Calculated properties

InAl3As4 in No. 31 was studied in r²SCAN+rVV10 with the gap of HSE06, with independent particles, where its highest principal refractive index n_max (λ → ∞) equals 2.97 and its single-oscillator energy E_0 equals 4.7 eV. Within phonons alone in PBEsol, at 300 K, B2 CaPd is found to have a 300 K mean free path of conduction electrons of 22.1 nm. Within r²SCAN, ThB12 (thorium dodecaboride) in No. 225 is found to have a formation energy from the elements of -0.26 eV per atom. Within r²SCAN+U, CoGaO3 in C2/m (no spin) is found to have a ρ of 6.02 g/cm³. La6IrO12 in No. 148 was studied in r²SCAN, where its fraction of the positive contribution to thermal expansion canceled by modes with negative Grüneisen parameters at 300 K (r2SCAN) equals 0.00 % and its mean linear thermal expansion coefficient at 300 K within the full quasi-harmonic approximation (r2SCAN) equals 9.1 ppm/°C. AgZn3 (110) in No. 221 was studied in r²SCAN, where its surface energy per unit area equals 0.82 J/m². Within r²SCAN+rVV10, KC4 in No. 71 is found to have a bulk modulus K of 61 GPa. Within r²SCAN, KTaO3 (potassium tantalate) in No. 227 is found to have a static relative permittivity of 61.9. In the lab, KTaO3 (cubic perovskite, Pm-3m) shows a static permittivity of 4000 (ceramic, 10 K, LCR meter dielectric spectroscopy). NaVW2S6 in No. 193 was studied in HSE06, where its theoretical smallest direct gap equals 1.68 eV and its theoretical E_gap with SO coupling equals 1.55 eV. Within r²SCAN, HfZrO (12-2) in No. 14 is found to have an electron work function of 3.39 eV. Within r²SCAN, for the best-conducting or the mean polarisation, NaCl-type lutetium monotelluride is found to have a first plasmon energy E_p (best-conducting or mean polarisation) of 2.64 eV. SrZnOS (strontium zinc oxysulfide) in No. 160 was studied in rev-vdW-DF2, where its formation energy from the elements equals -1.93 eV per atom. Within r²SCAN, spinel MgRh2O4 is found to have a mean linear thermal expansion coefficient at 300 K within the full quasi-harmonic approximation (r2SCAN) of 4.6 ppm/°C, a fraction of the positive contribution to thermal expansion canceled by modes with negative Grüneisen parameters at 300 K (r2SCAN) of 7 % and a r2SCAN lattice thermal conductivity to linear CTE ratio κ_L/α at 300 K of 12.34 MW/m. CdV4O11 in C2/m was studied in r²SCAN, where its shear modulus equals 50 GPa and its Young's modulus (Y) equals 128 GPa. Within r²SCAN, AgAu2Ge2Si3P6 (112) in No. 121 (remark: may be polar) is found to have a surface energy per unit area of 0.98 J/m². Cu3AlGeS5 in P1 was studied in r²SCAN, where its ρ equals 4.09 g/cm³, its ΔE vs. competing phases equals 22 meV per atom and its cohesion energy equals 4.00 eV per atom.